First-principles data

## Al₉Ag₂Cu₄ [C2/m, #12], under uniaxial strain of -0.75% in the [010] direction
GGA-PBEsol results
electronic density of states near the Fermi level (within about 0.4 eV): 0.323 states/eV per atom
energy relative to the unstrained structure: 0.406 meV atom⁻¹
uniaxial stress (+ tensile, − compressive): -0.956 GPa

## tellurium disulfide [P4₁2₁2, #92]
r²SCAN results
volume per atom: 27.8 A^3/atom

## NbCo3Si5 [I-4m2]
SCAN+rVV10 results
formation energy from the elements: -0.44 eV/atom

## AgAuNi₂Sb₄ [P2/m, #10]
WC results
computed energy gap: 0.00 eV

## PbMoHf₂ [P4/mmm, #123]
HSE06 results
computed energy gap: 0.00 eV

## ZnBaGe₂O₆ [R3̄, #148]
MACE-MPA-0 (machine-learned potential) results
formation energy from the elements: -2.01 eV/atom

## RuZr₄ [R3̄m, #166], lattice fixed to that of Ti₄Ru
r²SCAN results
optical reflectivity at a wavelength of 589 nm: 62.95 %
RI at 589 nm: 3.491
589 nm extinction coefficient: 4.186
RI at 193 nm: 1.371
193 nm extinction coefficient: 2.895

## Nb₃Sb₂ [R3̄m, #166], pressure: 4 GPa
LDA+SOC results
electronic density of states near the Fermi level (within about 0.2 eV): 0.696 states/eV per atom

## ordered Cs₀.₄Na₀.₂Li₀.₄Br [P1, #1]
evGW0@r2SCAN results
computed energy gap: 7.09 eV

## CaIrO3-type magnesium metasilicate, under uniaxial strain of -1.2% in the [100] direction
DD-RSH-CAM results
computed energy gap: 9.21 eV
expt.: unstrained MgSiO3 (enstatite, Pbca): band gap 8.8 eV (300 K, normal-incidence specular reflectance)

## Bi₃Ba₄LiO₁₂ [Im3̄m, #229], under uniaxial strain of -2% in the [111] direction
B3PW91 results
computed energy gap: 2.38 eV

## BaSrScFeO6 [F-43m]
WC results
net magnetic moment μ: 0.30 Bohr magnetons per atom

## ZnMgC [P4₂/mmc, #131]
HSE06 results
median photon energy of the optical transitions: 5.062 eV
total energy with respect to the F4̄3m-ordered phase: 67.52 meV atom⁻¹

## VOCl, sheet, +4.8% biaxial strain in its plane
HSE06 results
net magnetic moment μ: 0.67 Bohr magnetons per atom

## PdMn₂Cr [Fm3̄m, #225], lattice fixed to that of CrMn₂Ni
PET-OMat-S (machine-learned potential) results
C11: -30.18 GPa
C12: 35.93 GPa
C44: 59.23 GPa

## Ga₅Ru₂Ba [Immm, #71]
SevenNet-l3i5 (machine-learned potential) results
remark: doubtful: it relaxed to a cell whose proportions differ from the given one's by over 8%
G_H: 10.10 GPa
E_Hill: 26.75 GPa
ν (Hill average): 0.324
longitudinal acoustic velocity (polycrystalline average): 2.466 km/s
v_t (polycrystal): 1.258 km/s
θ_D from elastic constants: 148.9 K

## H₈Mn₃P₂O₁₂ [P2₁/c, #14]
CHGNet 0.3.0 (machine-learned potential) results
remark: not the ground state
bulk modulus: 47 GPa

## ordered Al₀.₅Ga₀.₅Te [Cm, #8]
TASK results
hole conductivity effective mass (directional harmonic mean): 0.409 mₑ

## Mo₅Ti₃ [Pbam, #55]
PET-MAD-S 1.6 (machine-learned potential) results
lowest Γ-point phonon frequency excluding acoustic modes (imaginary reported as negative): 58.68 1/cm

## Ti [Pm-3n]
r²SCAN results
volume per atom: 17.8 A^3/atom
expt.: Ti (P63/mmc): volume 17.64 Å³/atom (diffraction)

## CdNb₂Ti [P4₂/mmc, #131]
PET-OMat-S (machine-learned potential) results
formation energy from the elements: 0.13 eV/atom

## Lu6Zn4CdSi [Cmmm]
BEEF-vdW results
electronic density of states near the Fermi level (within about 0.4 eV): 0.643 states/eV per atom

## Zr2PtNiSi4 [Pm], +3% biaxial strain in the (100) plane
PET-OMat-S (machine-learned potential) results
energy relative to the unstrained structure: 13.80 meV atom⁻¹
average in-plane normal stress (+ tensile, − compressive): 4.787 GPa

## W₄Nb₂TaNi [C2/m, #12]
r²SCAN results
distance from tantalum to the closest atom in its first coordination shell: 2.749 Å
first-shell Ta bond distance (max.): 2.756 Å